First-principles data

orthorhombic MgGeN2 (Pna21), neutral Ge interstitial, 32-atom cell by HSE06@PBE => theoretical maximum bandgap in the neighbourhood of the Fermi energy 1.557 eV, theoretical highest occupied to lowest unoccupied eigenvalue gap 1.557 eV; vs measured: MgGeN2 (Pna21): band gap = 4.28 eV (film, optical transmittance)